Calculations on TiW2B4 [Immm] with GGA-PBEsol yield a bulk modulus B of 326 GPa.
Calculations on CsInSiS4 [C2] with r2SCAN+rVV10 yield a bulk modulus B of 8 GPa.
As measured, MgSiN2 (Pna21) has a bulk modulus of 184 GPa (powder). With r²SCAN, we obtain for orthorhombic MgSiN2 a bulk modulus B of 186 GPa.
Calculations on ZnAu2O4 [Fddd] with r²SCAN yield a bulk modulus B of 100 GPa.